DFT results

compound  symmetry  system  method  remark  result  lab value
Li₄CuNBrCl  Imm2, #44  -  r²SCAN  -  d_max from Li to its first coordination shell 1.993 Å  -
CuPt-ordered GaAlAs₂  -  biaxially strained by +0.75% in the (0001) plane  GGA-PBEsol  -  volume per atom 23.1 Å³/atom  -
Sr3Ca3Ga4As8  C2  -  vdW-DF3-opt2  -  hole effective mass mh* harmonically averaged over directions 0.189 m0  -
BaCu2GeSe4  I222  +1.5% biaxial strain in the (001) plane  HSE  -  computed smallest valence-to-conduction band gap at the same k-point 1.341 eV; strain energy per atom 2.392 meV per atom; ⟨σ∥⟩ (tension positive) 0.961 GPa  unstrained BaCu2GeSe4 (P3121): band gap 1.88 eV (powder)
ferroelectric orthorhombic HfO₂  -  uniaxial strain ε = -2% along [010]  GGA-PBEsol  -  volume per atom 10.8 Å³/atom  unstrained HfO2 (P21/c): volume 11.53 Å³/atom (diffraction)
LaCoAs  I4₁md, #109  lattice fixed to that of LaRhAs  AM05+SOC  -  DOS within ~0.2 eV of EF 1.045 states/eV per atom; largest local magnetic moment (spin contribution) 0.416 μ_B; maximum absolute local orbital moment 0.050 μ_B  -
GeSi₂C₂Sn  I4̄m2, #119  -  DFT-LDA  -  E_form 0.47 eV per atom  -
NaCd₂GaO₄  I4̄2m, #121  -  GGA-PBEsol  -  wavenumber of the lowest-lying optical phonon at the Brillouin zone centre (negative if imaginary) 91.38 cm-1  -
elpasolite Cs₂NaYF₆  -  -  evGW0@r²SCAN  -  computed smallest valence-to-conduction band gap at the same k-point 11.07 eV  -
Al₅N₂As₃  R3m, #160  -  r²SCAN  -  wavenumber of the lowest-lying optical phonon at the Brillouin zone centre (negative if imaginary) 58.10 cm-1  -
TiHfMoSi₆  P2, #3  -  r²SCAN  -  λe-ph 0.260; electronic MFP λe (T = 300 K) 13.67 nm  -
Y₂Zn₄AlGa₃  C222, #21  -  GGA-PBEsol  without LO-TO splitting  top zone-centre optical mode 300 cm-1  -
FrCdCl₃  Pm3̄m, #221  -  GGA-PBEsol  doubtful  hole effective mass mh* harmonically averaged over directions 0.579 m0  -
BaPtZn  P6₃/mmc, #194  uniaxial strain ε = -1% along [112̄0]  GGA-PBEsol  -  wavenumber of the lowest-lying optical phonon at the Brillouin zone centre (negative if imaginary) 48.39 cm-1  -
Cu2Sb-type MnAlGe  P4/nmm  -1% uniaxial strain along [001]  vdW-DF-cx  -  magnetic moment 0.67 μB per atom  unstrained MnAlGe (Cu2Sb type, P4/nmm): saturation moment per atom 0.567 μB
C₂H₃AgClN  P2₁/m, #11  under 4.5 GPa  r²SCAN+D3(BJ)  -  d_max from Cl to its first coordination shell 2.474 Å; change in cell volume -16.38 %  -
Cu₂GaBS₄  I4̄, #82  -  GGA-PBEsol  -  bulk modulus B 105 GPa  -
La₃YS₄  Cmmm, #65  -  PET-OMAD-S (machine-learned potential)  -  G_VRH 24.44 GPa; VRH-averaged elastic modulus E 66.41 GPa; polycrystalline Poisson's ratio ν (Hill average) 0.359; polycrystalline P-wave velocity 4.436 km s⁻¹; transverse acoustic velocity vT in polycrystalline form 2.083 km s⁻¹; Debye temperature derived from elastic moduli 244.2 K  -
In5P4Sb  Cm  +3% uniaxial strain along [100]  PET-OMAD-S+D3(BJ) (machine-learned potential)  without LO-TO splitting  top zone-centre optical mode 328 cm-1  -
SrMgPO₄F  C2/c, #15  -  r²SCAN+D3(BJ)  doubtful: it includes the strain energy of another functional's geometry  E_form -3.31 eV per atom  -
B19 WIr  -  biaxially strained by +1.6% in the (001) plane  GGA-PBEsol  -  DOS within ~0.2 eV of EF 0.605 states/eV per atom; average vF 5.850 10⁵ m/s; strain energy per atom 16.90 meV per atom; ⟨σ∥⟩ (tension positive) 11.43 GPa  -
BaTiO₃  R3̄, #148  lattice fixed to that of BaZrO₃  r²SCAN  without LO-TO splitting  top zone-centre optical mode 665 cm-1  unstrained BaTiO3 (P4mm): highest zone-centre phonon 515 cm⁻¹ (single crystal, Raman)
Ti₂MoRu  Fm3̄m, #225  -  r²SCAN  -  volume per atom 15.0 Å³/atom  -
HfTiN  Cmmm, #65  -  optB88-vdW  -  volume per atom 13.9 Å³/atom  -
CdO  Fm3̄m, #225  -  BLYP  -  volume per atom 14.2 Å³/atom  volume 12.94 Å³/atom (diffraction)
Pb₂Ge₃  R3̄m, #166  -  DFT-LDA  -  volume per atom 28.0 Å³/atom  -
Mg₃ZnO₄  Cmmm, #65  biaxially strained by +2% in the (001) plane  GGA-PBEsol  -  computed smallest valence-to-conduction band gap at the same k-point 3.133 eV  -
SrLa₂Se₄  Fd3̄m, #227  -  r²SCAN+D3(BJ)  -  hole effective mass mh* harmonically averaged over directions 1.070 m0  -
In₃AlPAs₃  Pmm2, #25  -  DFT-LDA  -  volume per atom 25.2 Å³/atom  -
CsAgCaH₄  I4mm, #107  -  PET-OMAD-S+D3(BJ) (machine-learned potential)  doubtful: it relaxed to a cell whose proportions differ from the given one's by over 8%  volume per atom 16.5 Å³/atom  -
MgAgPtZn  F4̄3m, #216  -  GGA-PBEsol  -  ρ(300 K) 6.7 μΩ-cm  -
RbK₃O₂  P4̄m2, #115  -  optPBE-vdW  -  E_form -1.20 eV per atom  -